Simulation summary

Q: What does HSEsol give for the (11-20) surface plane of Al2InP3 in P3m1, #156 (4.0 Å thick film)?
A: The calculated minimum direct energy gap is 2.955 eV.

Task: estimate the HSE06@PBE result for the (11-20) surface plane of AlInO3 in R3m, #160 (6.5 Å thick film).
Answer: calculated minimum direct energy gap 3.261 eV

Q: What does DFT-PBEsol give for a film, in (100) orientation, of BiKMg (around 7 Å in thickness, indices relative to the ordered structure's axes, outermost K exchanged for Tl)?
A: The calculated minimum direct energy gap is 0.251 eV.

Q: What does DFT-PBE give for the (010) surface plane of CdHgTe3Zn in Cm, #8 (9.2 Å thick film)?
A: The calculated minimum direct energy gap is 1.113 eV.

Task: estimate the HSE06@PBE result for the (010) surface plane of O5Ta2 in Cmmm, #65 (19.7 Å thick film).
Answer: calculated minimum direct energy gap 3.863 eV
In the lab, bulk O5Ta2 (Amm2) shows a band gap of 4.0 eV (powder, diffuse reflectance).

Task: estimate the HSE06@PBE result for w-BN in P6_3mc, #186.
Answer: calculated minimum direct energy gap 9.918 eV
Measurements on BN (hexagonal (h-BN), P63/mmc) find a smallest direct gap of 6.45 eV (film, doped, 300 K, photocurrent excitation spectroscopy).

Task: estimate the DFT-PBE result for the (100) surface plane of ferroelectric orthorhombic HfO2 (5.3 Å thick film).
Answer: calculated minimum direct energy gap 4.122 eV
In experiments on bulk HfO2 (phase not stated), the smallest direct gap is 5.9 eV.

Task: estimate the HSE06@PBE result for GeN4Sn2 in P2_1/m, #11.
Answer: calculated minimum direct energy gap 1.811 eV

Task: estimate the PBE0@PBE result for the (001) surface plane of rock-salt HLi (10.1 Å thick film).
Answer: calculated minimum direct energy gap 4.440 eV

Q: What does HSE06@PBE give for the (11-20) surface of AlBNP in P3m1 (7.9 Å film)?
A: The calculated minimum direct energy gap is 2.491 eV.

Q: What does HSE06@PBE give for 2H-AlP?
A: The calculated minimum direct energy gap is 3.228 eV.
In the lab, AlP (F-43m) shows a smallest direct gap of 3.6 eV (298 K).

Task: estimate the r2SCAN+SOC result for ordered In0.5Ga0.5Se in R3m, #160.
Answer: calculated minimum direct energy gap 0.747 eV

Task: estimate the DFT (LDA) result for the (100) surface plane of rutile O2Ti (7.0 Å thick film).
Answer: calculated minimum direct energy gap 1.951 eV
In experiments on bulk O2Ti (rutile, P42/mnm), the smallest direct gap is 3.2 eV.

Q: What does DFT-HSE06 give for layered hexagonal AlN in P63/mmc?
A: The calculated minimum direct energy gap is 4.541 eV.
As measured, AlN (F-43m) has a smallest direct gap of 5.93 eV (film, spectroscopic ellipsometry).

Task: estimate the PBE0@PBE result for the (11-20) surface of AlGaN2 in P3m1 (6.3 Å film).
Answer: calculated minimum direct energy gap 4.257 eV

Task: estimate the revPBE result for the (010) surface plane of yellow-phase CsI3Pb (9.5 Å thick film).
Answer: calculated minimum direct energy gap 2.843 eV

Task: estimate the r2SCANh result for the (100) surface plane of β-GaInO3 (19.1 Å thick film).
Answer: calculated minimum direct energy gap 3.255 eV
In experiments on bulk GaInO3 (β-Ga2O3 type, C2/m), the band gap is 3.3 eV (approximate).

Q: What does PBE0 give for the (010) surface plane of O4SiZn2 in Pbam, #55 (9.4 Å thick film)?
A: The calculated minimum direct energy gap is 4.589 eV.
In experiments on bulk O4SiZn2 (willemite, R-3), the band gap is 5.4 eV.

Q: What does DFT (LDA) give for the (010) surface plane of ordered Hf0.5Zr0.5O2 in P2_1/m, #11 (3.6 Å thick film)?
A: The calculated minimum direct energy gap is 3.684 eV.

Task: estimate the GLLB-SC result for AsGa2N in Cm, #8.
Answer: calculated minimum direct energy gap 1.014 eV

Q: What does DFT-HSE06 give for ordered Cd0.5Hg0.5S in P3m1, #156?
A: The calculated minimum direct energy gap is 1.226 eV.

Q: What does DFT-HSE06 give for the (11-20) surface plane of ordered Sc0.5Ga0.5N in P3m1, #156 (10.2 Å thick film)?
A: The calculated minimum direct energy gap is 2.902 eV.

Q: What does PBE0@PBE give for C2HfSi in R3m, #160?
A: The calculated minimum direct energy gap is 2.796 eV.

Task: estimate the HSE06@PBE result for AlAs3GaIn in P3m1, #156.
Answer: calculated minimum direct energy gap 0.885 eV

Task: estimate the HSE06@PBE result for a freestanding sheet of 2H-SSeW in P6_3mc, #186 (1L).
Answer: calculated minimum direct energy gap 2.346 eV
As measured, SSeW (alloy, P63/mmc) has an optical gap of 1.77 eV (1 layer, micro-photoluminescence peak).

Task: estimate the PBE+D3 result for a freestanding sheet of InTe in R3m, #160 (1L) (remark: doubtful).
Answer: calculated minimum direct energy gap 1.451 eV
Measurements on InTe (P63/mmc) find a band gap of 2.1 eV (film, 1 layer, scanning tunnelling spectroscopy).

Q: What does BLYP give for a film, in (001) orientation, of HLi4N (approx. thickness 10 Å, Cu instead of the outermost Li)?
A: The calculated minimum direct energy gap is 0.778 eV.

Task: estimate the TPSS result for a film, in (001) orientation, of Ba2O4Sn (approx. thickness 13 Å, Pb instead of the outermost Ba).
Answer: calculated minimum direct energy gap 2.920 eV

Task: estimate the HSE06@PBE result for MgCdSSe in P3m1.
Answer: calculated minimum direct energy gap 2.188 eV

Task: estimate the HSE06@PBE result for the (110) surface plane of stishovite (O2Si) (14.8 Å thick film).
Answer: calculated minimum direct energy gap 5.862 eV
Experimentally, bulk O2Si (P42/mnm) has an optical gap of 8.75 eV (single crystal, 290 K, optical absorption threshold).

Q: What does PBE+D3(BJ) give for CdCl2 in R-3m, #166?
A: The calculated minimum direct energy gap is 3.666 eV.
Measurements on CdCl2 (R-3m) find a band gap of 6.4 eV (single crystal, near-normal-incidence reflectance).

Q: What does DFT-r2SCAN give for the (110) surface plane of LuNbO4 in I4_1/amd, #141 (5.0 Å thick film)?
A: The calculated minimum direct energy gap is 4.261 eV.